First-principles data

Q: What does vdW-DF2 give for InAl<sub>3</sub>Sb<sub>4</sub> (Pmm2, orthorhombic) (ε_[100] = -1.6%, uniaxial) (remark: doubtful: the gap is so narrow that the bands may be crossed or inverted)?
A: The computed direct band gap is 0.029 eV.

Q: What does DFT-PBEsol give for GeSi<sub>3</sub>O<sub>8</sub> (Cmmm, orthorhombic)?
A: The Debye temperature derived from elastic moduli is 1023 K.

Q: What does PET-OMat-S (machine-learned potential) give for Ti<sub>4</sub>Co<sub>2</sub>Al<sub>3</sub>Ga<sub>3</sub> (I4/mmm, tetragonal)?
A: The transverse sound velocity v<sub>t</sub> of the polycrystalline aggregate is 3.586 km s⁻¹ and the Debye temperature derived from elastic moduli is 485.5 K.

Measurements on unstrained SiO2 (amorphous, vitreous silica) find a static permittivity of 3.8 (293 K).
Q: What does DFT-PBEsol give for moganite (silica) ((010) biaxial strain, ε = +1.5%)?
A: The low-frequency dielectric constant is 4.

Q: What does PET-OMat-S (machine-learned potential) give for Na<sub>2</sub>MgZnB<sub>2</sub>N<sub>4</sub> (C222, orthorhombic)?
A: The Γ-point frequency of the computational cell's topmost phonon branch is 1687 cm⁻¹.

Q: What does SCAN+rVV10 give for Be<sub>2</sub>SiGeP<sub>3</sub>Sb (P1, triclinic)?
A: The E<sub>f</sub> is -0.2 eV/atom.

Q: What does GW (G₀W₀@HSE06) give for SrTiSi<sub>2</sub>O<sub>7</sub> (Cmcm, orthorhombic) (ε_[001] = +1.5%, uniaxial)?
A: The computed direct band gap is 7.431 eV.

Task: estimate the HSE06+D3 result for H2P2ZrO6 (P-3m1).
Answer: computed band gap E<sub>g</sub> 6.2 eV

Q: What does PET-OMat-S (machine-learned potential) give for LiTlHfF<sub>6</sub> (P312, trigonal) (remark: without LO-TO splitting)?
A: The highest phonon wavenumber at q = 0 (without LO–TO splitting) is 569 cm⁻¹.

Q: What does DFT-HSE06 give for Ga3AlP2Bi2 (P3m1)?
A: The electronic density of states near the Fermi level (within about 0.2 eV) is 0.046 states/eV per atom.

Q: What does vdW-DF3-opt2 give for Y<sub>2</sub>CuZnAs<sub>2</sub>O<sub>2</sub> (P-4m2, tetragonal)?
A: The electronic density of states near the Fermi level (within about 0.2 eV) is 0.191 states/eV per atom.

Q: What does DFT-PBEsol give for Ge<sub>4</sub>SSe<sub>3</sub> (Pmmm, orthorhombic)?
A: The ρ is 5.558 g/cc, the average distance from each atom to its closest neighbor is 2.734 angstrom, the a-axis lattice constant is 3.893 angstrom, the b lattice parameter is 5.510 angstrom, the c is 7.793 angstrom and the average of the 6 shortest interatomic distances from the Ge site is 2.755 angstrom.

Q: What does DFT-PBEsol give for Al<sub>7</sub>As<sub>6</sub>Sb (R3m, rhombohedral) (remark: doubtful)?
A: The low-frequency dielectric constant is 12.

Task: estimate the DFT-r2SCAN result for Sr2Zn3Al (P-6m2).
Answer: volume per atom 25 Å³ per atom

Task: estimate the DFT-PBEsol result for SnTiF<sub>6</sub> (Fm-3m, cubic) (remark: doubtful).
Answer: m<sub>e</sub>* 4.31 m₀

Q: What does DFT-PBEsol give for Sn<sub>2</sub>GeSi (P-4m2, tetragonal)?
A: The wavenumber of the lowest-lying optical phonon at the Brillouin zone centre (negative if imaginary) is 55.13 cm⁻¹.

Task: estimate the DFT-HSE06 result for InSn<sub>2</sub> (Fmmm, orthorhombic).
Answer: volume per atom 27 Å³ per atom

Q: What does HSEsol give for Ti4Bi2Sb5As (Amm2) (-1.2% biaxial strain in the (010) plane)?
A: The volume per atom is 20 Å³ per atom.

Task: estimate the DFT-PBEsol result for ZnLaPt (P4/nmm, tetragonal).
Answer: electrical resistivity at 300 K 29 micro-ohm cm

Task: estimate the N12 result for Eu2FeH6 (Fm-3m) (+1% biaxial strain in the (001) plane).
Answer: volume per atom 10 Å³ per atom

Q: What does MACE-MPA-0 (machine-learned potential) give for TaNbCN (Imm2)?
A: The bulk elastic modulus is 341 GPa.

Experimentally, MgCeSn (Pnma) has an ordered moment of 1.45 μB (for Ce, 2 K, neutron powder diffraction).
Q: What does DFT-r2SCAN give for MgCeSn (I4/mmm, tetragonal)?
A: The electronic density of states near the Fermi level (within about 0.2 eV) is 0.529 states/eV per atom, the spin polarisation near the Fermi level is 46.90 % and the maximum local spin moment is 1.048 μB.

In experiments on CuPd2Sn (cabriite), the density is 10.7 g/cm³.
Task: estimate the DFT-PBEsol result for CuPd<sub>2</sub>Sn (P4/mmm, tetragonal).
Answer: ρ 10.88 g/cc, average distance from each atom to its closest neighbor 2.755 angstrom, mean separation ⟨d⟩ between palladium and its 12 closest neighbors 2.774 angstrom and mean separation ⟨d⟩ between copper and its 12 closest neighbors 2.774 angstrom

Task: estimate the DFT-r2SCAN result for Be<sub>5</sub>NbO<sub>6</sub> (C2/m, monoclinic).
Answer: E<sub>f</sub> -2.0 eV/atom

Task: estimate the DFT-r2SCAN result for Au2ZnSnSe3S (Cm) (remark: without LO-TO splitting).
Answer: highest phonon wavenumber at q = 0 (without LO–TO splitting) 314 cm⁻¹

Task: estimate the MACE-MPA-0 (machine-learned potential) result for CaMg3Se4 (Cm).
Answer: E<sub>f</sub> -1.4 eV/atom

Task: estimate the DFT-PBEsol result for NbRh2Hg (I4/mmm).
Answer: E<sub>f</sub> -0.3 eV/atom

Task: estimate the DFT-PBEsol result for YScIn<sub>2</sub>N<sub>4</sub> (R-3m, rhombohedral) (ε_[0001] = +1.6%, uniaxial).
Answer: strain energy E<sub>s</sub> 2.747 meV per atom and σ<sub>uniaxial</sub> (tensile > 0) 4.615 GPa

Q: What does DFT-PBEsol give for Ca<sub>2</sub>MgN<sub>2</sub> (C2/m, monoclinic) (+1% (001) biaxial strain, out-of-plane dimension fixed) (remark: without LO-TO splitting)?
A: The highest phonon wavenumber at q = 0 (without LO–TO splitting) is 550 cm⁻¹.

Q: What does DFT-r2SCAN give for Al<sub>5</sub>PAs<sub>3</sub>Sb (R3m, rhombohedral)?
A: The volume per atom is 24 Å³ per atom.

Task: estimate the DFT-r2SCAN result for Al<sub>2</sub>BP<sub>3</sub> (P3m1, trigonal) (ε_[0001] = +1%, uniaxial).
Answer: strain energy E<sub>s</sub> 1.206 meV per atom and σ<sub>uniaxial</sub> (tensile > 0) 2.236 GPa

Q: What does DFT-r2SCAN give for cesium tungstate (Cs<sub>2</sub>WO<sub>4</sub>) (I-42m, tetragonal)?
A: The m<sub>e</sub>* is 0.63 m₀.